DFT (PBEsol) run on Zr4CdGa (I422) finished: volume = 20.7 Å³ per atom
BLYP run on zinc-blende PbTe (F-43m) finished: volume = 52.5 Å³ per atom [observed: PbTe (Fm-3m): volume 33.60 Å³/atom (diffraction)]
PET-OMAD-S (machine-learned potential) run on Sn8PbSi (I-4) finished: volume = 33.6 Å³ per atom
DFT (r2SCAN) run on BaAg2HfSeS3 (P1) finished: volume = 26.1 Å³ per atom